Benchmark for α-NaN3

Bulk modulus: calculated: HSE06 24 GPa; r2SCAN 26 GPa; r²SCAN+rVV10 30 GPa | lab: 17.56 GPa (equation of state)